DFT results

| formula | symmetry | case | experiment | functional | remark | result |
|---|---|---|---|---|---|---|
| alpha-beryllium sulphate | - | under biaxial strain of +2% in the (001) plane | - | DFT (PBEsol) | - | Voigt–Reuss–Hill shear modulus 31.91 GPa; VRH Young's modulus 70.36 GPa; second-order elastic constant C11 79.61 GPa; second-order elastic constant C12 -23.66 GPa; second-order elastic constant C13 22.31 GPa |
| tetragonal TaIrRh2 | P4/mmm, No. 123 | - | - | PET-OMAD-S (machine-learned potential) | - | Voigt–Reuss–Hill shear modulus 171.5 GPa; VRH Young's modulus 427.5 GPa; second-order elastic constant C11 449.7 GPa; second-order elastic constant C12 200.6 GPa; second-order elastic constant C13 191.9 GPa; second-order elastic constant C33 459.5 GPa |
| Sr4SO3 | Pm-3m | - | - | DFT (PBEsol) | - | Voigt–Reuss–Hill shear modulus 49.26 GPa; VRH Young's modulus 121.1 GPa; frequency of the highest optical mode at Γ in the computed cell 341.3 cm^-1; ν (Hill average) 0.229; longitudinal wave speed cL in a polycrystal 5.559 km/s; speed of sound (shear waves, polycrystal) 3.297 km/s |
| Cu3Au-type Pd3Sn | - | - | - | DFT (PBEsol) | - | Voigt–Reuss–Hill shear modulus 67.55 GPa; VRH Young's modulus 180.0 GPa; second-order elastic constant C11 246.1 GPa; second-order elastic constant C12 145.8 GPa; second-order elastic constant C44 82.45 GPa; ν (Hill average) 0.333 |
| chalcopyrite copper gallium selenide | - | - | - | PET-OMAD-S (machine-learned potential) | - | Voigt–Reuss–Hill shear modulus 27.46 GPa; VRH Young's modulus 72.47 GPa; second-order elastic constant C11 88.80 GPa; second-order elastic constant C12 56.16 GPa; second-order elastic constant C13 55.91 GPa; second-order elastic constant C33 88.37 GPa |
| tetragonal HfPd2 | I4/mmm, No. 139 | - | - | PET-OMAD-S (machine-learned potential) | - | Voigt–Reuss–Hill shear modulus 49.01 GPa; VRH Young's modulus 133.7 GPa; second-order elastic constant C11 195.3 GPa; second-order elastic constant C12 168.2 GPa; second-order elastic constant C13 124.6 GPa; second-order elastic constant C33 251.6 GPa |
| tetragonal TaRuNiAl | P4mm, No. 99 | - | - | SevenNet-0 (machine-learned potential) | doubtful: it relaxed to a cell whose proportions differ from the given one's by over 8% | Voigt–Reuss–Hill shear modulus 45.64 GPa; VRH Young's modulus 123.7 GPa; second-order elastic constant C11 186.7 GPa; second-order elastic constant C12 126.1 GPa; second-order elastic constant C13 119.8 GPa; second-order elastic constant C33 179.2 GPa |
| cubic ordered Mg0.75Zn0.25Se | P-43m, No. 215 | - | - | PET-OMAD-S (machine-learned potential) | - | Voigt–Reuss–Hill shear modulus 15.50 GPa; VRH Young's modulus 42.09 GPa; frequency of the highest optical mode at Γ in the computed cell 297.0 cm^-1; energy of mixing ΔE_mix (reference states: ZnSe and MgSe, both in space group F-43m) 10.87 meV per atom; ν (Hill average) 0.358; longitudinal wave speed cL in a polycrystal 4.326 km/s |
| B32 LiZn | - | - | - | PET-OMAD-S (machine-learned potential) | - | Voigt–Reuss–Hill shear modulus 27.67 GPa; VRH Young's modulus 69.45 GPa; second-order elastic constant C11 63.04 GPa; second-order elastic constant C12 39.35 GPa; second-order elastic constant C44 48.25 GPa; ν (Hill average) 0.255 |
| ZnSe (zinc(II) selenide) | - | under biaxial strain of -1% in the (001) plane | unstrained ZnSe (F-43m): shear modulus = 29.1 GPa, Young's modulus = 69 GPa, Poisson's ratio = 0.28 (polycrystal, CVD) | DFT (PBEsol) | - | Voigt–Reuss–Hill shear modulus 28.66 GPa; VRH Young's modulus 75.45 GPa; E_strained − E_unstrained 1.394 meV per atom; direction-averaged in-plane stress σip (positive for tension) -0.864 GPa; ν (Hill average) 0.316 |
| hexagonal OsB2 (osmium diboride) | P63/mmc, No. 194 | - | OsB2 (Pmmn): Young's modulus = 410 GPa | PET-OMAD-S (machine-learned potential) | - | Voigt–Reuss–Hill shear modulus 170.6 GPa; VRH Young's modulus 431.3 GPa; second-order elastic constant C11 434.6 GPa; second-order elastic constant C12 165.8 GPa; second-order elastic constant C13 218.7 GPa; second-order elastic constant C33 791.6 GPa |
| cubic ordered In0.75Ga0.25Sb | P-43m, No. 215 | - | - | DFT (PBEsol) | - | Voigt–Reuss–Hill shear modulus 22.32 GPa; VRH Young's modulus 57.43 GPa; second-order elastic constant C11 65.20 GPa; second-order elastic constant C12 34.70 GPa; second-order elastic constant C44 28.81 GPa; ν (Hill average) 0.287 |
| LuTiH4 | P4/mmm | - | - | PET-OMAD-S (machine-learned potential) | - | Voigt–Reuss–Hill shear modulus 57.94 GPa; VRH Young's modulus 146.6 GPa; frequency of the highest optical mode at Γ in the computed cell 1356 cm^-1; energy of mixing ΔE_mix (reference states: LuH2 and TiH2, both in space group Fm-3m) 63.10 meV per atom; ν (Hill average) 0.265; longitudinal wave speed cL in a polycrystal 4.921 km/s |
| B1 magnesium selenide | - | - | - | PET-OMAD-S (machine-learned potential) | - | Voigt–Reuss–Hill shear modulus 42.31 GPa; VRH Young's modulus 103.8 GPa; second-order elastic constant C11 124.7 GPa; second-order elastic constant C12 32.37 GPa; second-order elastic constant C44 39.93 GPa; frequency of the highest optical mode at Γ in the computed cell 220.8 cm^-1 |
| FeSi-type OsSi | P213 | - | - | PET-OMAD-S (machine-learned potential) | - | Voigt–Reuss–Hill shear modulus 64.51 GPa; VRH Young's modulus 174.6 GPa; second-order elastic constant C11 223.5 GPa; second-order elastic constant C12 186.4 GPa; second-order elastic constant C44 138.3 GPa; ν (Hill average) 0.354 |
| rhombohedral ordered Sc0.25In0.25Al0.5N | R3m, No. 160 | - | - | DFT (PBEsol) | - | Voigt–Reuss–Hill shear modulus 141.6 GPa; VRH Young's modulus 350.7 GPa; second-order elastic constant C11 434.0 GPa; second-order elastic constant C12 136.6 GPa; second-order elastic constant C13 94.56 GPa |
| trigonal ordered AlAs0.75Sb0.25 | P3m1, No. 156 | - | - | PET-OMAD-S (machine-learned potential) | - | Voigt–Reuss–Hill shear modulus 31.33 GPa; VRH Young's modulus 80.40 GPa; second-order elastic constant C11 104.0 GPa; second-order elastic constant C12 43.96 GPa; second-order elastic constant C13 33.82 GPa; second-order elastic constant C33 125.5 GPa |
| C15 ZrMo2 | Fd-3m | - | shear modulus = 66.1 GPa (C15 Laves, polycrystal, sample with 5% Mo, corrected for porosity, ultrasonic pulse-echo) | PET-OMAD-S (machine-learned potential) | - | Voigt–Reuss–Hill shear modulus 39.28 GPa; VRH Young's modulus 109.7 GPa; second-order elastic constant C11 223.5 GPa; second-order elastic constant C12 153.2 GPa; second-order elastic constant C44 42.28 GPa; ν (Hill average) 0.397 |
| rhombohedral ordered Hg0.5Mg0.5Se | R3m, No. 160 | - | - | DFT (PBEsol) | - | Voigt–Reuss–Hill shear modulus 14.29 GPa; VRH Young's modulus 39.06 GPa; second-order elastic constant C11 75.43 GPa; second-order elastic constant C12 41.20 GPa; second-order elastic constant C13 33.88 GPa |
| tetragonal Ru2Ti3 | I4/mmm, No. 139 | - | - | MACE-MPA-0 (machine-learned potential) | - | Voigt–Reuss–Hill shear modulus 89.99 GPa; VRH Young's modulus 233.6 GPa; second-order elastic constant C11 370.9 GPa; second-order elastic constant C12 93.57 GPa; second-order elastic constant C13 109.2 GPa; second-order elastic constant C33 365.6 GPa |
| cubic CaMg3O4 | Pm-3m, No. 221 | - | - | DFT (PBEsol) | - | Voigt–Reuss–Hill shear modulus 106.1 GPa; VRH Young's modulus 255.3 GPa; frequency of the highest optical mode at Γ in the computed cell 578.2 cm^-1; energy of mixing ΔE_mix (reference states: CaO and MgO, both in space group Fm-3m) 138.4 meV per atom; ν (Hill average) 0.203; longitudinal wave speed cL in a polycrystal 9.081 km/s |
| B2NP | Amm2 | - | - | GFN1-xTB (tight binding) | - | Voigt–Reuss–Hill shear modulus 76.74 GPa; VRH Young's modulus 200.0 GPa; ν (Hill average) 0.303; longitudinal wave speed cL in a polycrystal 10.23 km/s; speed of sound (shear waves, polycrystal) 5.441 km/s |
| Si (silicon) | - | - | shear modulus = 66.2 GPa, Young's modulus = 160 GPa (298 K), C11 = 166 GPa (diamond, single crystal, pure), C12 = 63.9 GPa (diamond, 300 K), C44 = 80 GPa (cubic, single crystal, 298 K, adiabatic) | DFT (PBEsol) | - | Voigt–Reuss–Hill shear modulus 61.58 GPa; VRH Young's modulus 151.5 GPa; second-order elastic constant C11 156.3 GPa; second-order elastic constant C12 62.42 GPa; second-order elastic constant C44 73.82 GPa; frequency of the highest optical mode at Γ in the computed cell 508.1 cm^-1 |
| rock-salt TiC | Fm-3m | at 12 GPa | TiC (Fm-3m) at ambient pressure: shear modulus = 188 GPa (isotropic average), Young's modulus = 462 GPa (5% porosity), C44 = 175 GPa, Poisson's ratio = 0.19; TiC (NaCl structure, Fm-3m) at ambient pressure: C11 = 500 GPa, C12 = 113 GPa | PET-OMAD-S (machine-learned potential) | - | Voigt–Reuss–Hill shear modulus 152.2 GPa; VRH Young's modulus 381.0 GPa; second-order elastic constant C11 574.2 GPa; second-order elastic constant C12 95.76 GPa; second-order elastic constant C44 111.6 GPa; ν (Hill average) 0.251 |